| Formula | Symmetry | System | Method | Remark | Result | experiment |
|---|---|---|---|---|---|---|
| orthorhombic CuC2N3 | Pnma | under biaxial strain of +1% in the (001) plane | SevenNet-0 (machine-learned potential) | doubtful: it relaxed to a cell whose proportions differ from the given one's by over 8% | volume per atom 17.2 A^3/atom | - |
| rhombohedral Ca4N2HBr | R-3m | - | DFT-r2SCAN | - | elastic stiffness c33 89.33 GPa; elastic stiffness c44 32.60 GPa; VRH Poisson's ratio 0.215; speed of sound (longitudinal, polycrystalline) 6.030 km s⁻¹; polycrystalline transverse sound velocity 3.634 km s⁻¹; Debye temperature (elastic) 454.4 K | - |
| Ti3Mo2 | R-3m | - | SOGGA11 | - | formation energy per atom -0.11 eV/atom | - |
| orthorhombic SiTe | Cmc2_1 | +1.5% uniaxial strain parallel to [001] | rev-vdW-DF2 | - | volume per atom 28.8 A^3/atom | - |
| trigonal Cu2SmLiP2 | P-3m1 | - | PET-OMat-S (machine-learned potential) | - | formation energy per atom -0.82 eV/atom | - |
| rammelsbergite (NiAs2) | - | under biaxial strain of +0.75% in the (001) plane | DFT-r2SCAN | - | a-axis lattice constant 4.790 Å; unit cell dimension b 5.813 Å; lattice constant c 3.525 Å; density ρ 7.055 g cm⁻³; average nearest-neighbor distance ⟨d_NN⟩ 2.359 Å; min. Ni–1NN distance 2.359 Å | NiAs2 (Pnnm): a = 4.758, b = 5.795, c = 3.545 Å (diffraction, on the paper's own axes); unstrained NiAs2 (marcasite, Pnnm): density = 7.09 g/cm³ (298 K) |
| hexagonal Ga3PtAg3Ge2 | P-62m | - | DFT-PBEsol | doubtful | density of states within about 0.2 eV of the Fermi energy 0.310 states/eV per atom | - |
| trigonal SnHfTe4 | P-3m1 | at 2 GPa | r2SCAN+D3(BJ) | - | a-axis lattice constant 3.998 Å; lattice constant c 25.80 Å; density ρ 7.510 g cm⁻³; average nearest-neighbor distance ⟨d_NN⟩ 2.892 Å; min. Sn–1NN distance 2.909 Å; longest Sn–neighbour distance in the first coordination sphere 2.915 Å | - |
| cubic Ag3W | Pm-3m | - | DFT-r2SCAN | - | volume per atom 17.0 A^3/atom | - |
| CuFeS2 | P-4m2 | - | WC | doubtful | volume per atom 16.0 A^3/atom | volume = 18.03 Å³/atom (diffraction) |
| trigonal PtLiRbF6 | P-31m | - | DFT-PBEsol | - | maximum zone-centre vibrational frequency of the computational cell 460.6 cm⁻¹; ΔE vs. P312 order 555.9 meV atom⁻¹ | - |
| simple cubic As | - | - | DFT (LDA) | - | volume per atom 19.1 A^3/atom | As (R-3m): volume = 21.53 Å³/atom (diffraction) |
| monoclinic MnLi2Br5 | Cm | - | r2SCANh | - | computed band-gap energy 1.57 eV | - |
| tetragonal Al6Cu | I4/mmm | - | DFT-r2SCAN | - | computed band-gap energy 0.00 eV | - |
| orthorhombic Ni5Pt2Mn | Cmmm | - | DFT-PBEsol | - | density of states within about 0.2 eV of the Fermi energy 1.379 states/eV per atom; near-E_F spin polarization -42.49 %; maximum atom-resolved spin moment 3.276 μB | - |
| rhombohedral ZrMnY2S6 | R3 | - | PBEsol+DMFT | - | maximum PM-phase persistent d-shell moment 4.756 μB; max. instantaneous d moment 4.782 μB | - |